DFT results

Formula; Symmetry; Case; measured; Functional; Remark; Result
rhombohedral AgHF2 (silver bifluoride); #166; (11-20)-oriented surface, film 3.7 angstroms in thickness; -; DFT (PBE); -; E_vac − E_CBM 3.89 eV
cubic HfTe2 (hafnium ditelluride); #227; (001)-oriented surface, film 5.6 angstroms in thickness; -; r2SCAN meta-GGA; -; surface energy γ 0.38 J m⁻²
Ta3Hf5Si8; Pmm2; -; -; DFT (PBE); -; mean atomic volume 17.2 Å3/atom
alpha-MoB2; P6/mmm; -; a = 3.005, c = 3.173 Å (diffraction), density = 7.78 g/cm³ (hexagonal, theoretical density); DFT (PBEsol); -; "lattice parameter a 3.018 angstrom; lattice parameter c 3.281 angstrom; mass density 7.544 g cm⁻³; nearest-neighbor distance averaged over all atoms 1.959 angstrom; mean separation ⟨d⟩ between molybdenum and its 12 closest neighbors 2.393 angstrom"
yttrium zirconate pyrochlore; -; -; -; DFT (PBE); doubtful; directionally averaged hole effective mass (harmonic mean) 1.257 m0
orthorhombic In5N2P3; #44; -; -; DFT (PBE); doubtful: it includes the strain energy of another functional's geometry; ΔHf 0.00 eV per atom
monoclinic MnFe2CoNi2(001); #10; film 18.3 angstroms in thickness; -; DFT (PBE); -; "density of states N(E) averaged over approximately EF ± 0.2 eV 0.679 states/eV per atom; spin polarisation of the electronic states near the Fermi level -39.22 %; largest local magnetic moment (spin contribution) 3.219 Bohr magnetons"
tetragonal TiBrCl(100); #129; film 4.4 angstroms in thickness; -; DFT-LDA; -; net spin moment 0.67 Bohr magnetons per atom
bcc gold; -; In substitutional, substitution level 1/32; -; PET-MAD-S 1.6 (machine-learned potential); -; substitution energy -0.47 eV
monoclinic NbMoW2S3Se5; #6; -; -; r2SCAN+rVV10; doubtful: it includes the strain energy of another functional's geometry; ΔH_mix relative to NbW3S3Se5 (Pm) and NbMo3S3Se5 (Pm) -1.349 meV per atom
SnGeSi2O8; Cmm2; neutral Sn-on-Si antisite (site 1 of 2), 24-atom cell, from the pure elements; -; RPBE+D3; doubtful: it includes the strain energy of another functional's geometry; E_form 4.53 eV
tetragonal La3Te2S; #139; -; -; DFT (PBE); doubtful: it includes the strain energy of another functional's geometry; ΔH_mix relative to LaTe (Fm-3m) and LaS (Fm-3m) 57.10 meV per atom
monoclinic silver carbonate(001); -; film 15.0 angstroms in thickness; bulk Ag2CO3 (monoclinic, P21/m): band gap = 2.5 eV; HSE06@PBE; -; computed band gap 2.13 eV
trigonal GeSSe; #156; -; -; PBE+D3; -; computed band gap 0.00 eV
trigonal NbW2CN2; #156; neutral missing N atom (next to 6 W), 24 atoms per supercell; -; DFT (PBE); -; density of states N(E) averaged over approximately EF ± 0.4 eV 0.347 states/eV per atom
PtPdSi2; Pmn21; -; -; DFT (PBEsol); -; mean atomic volume 14.7 Å3/atom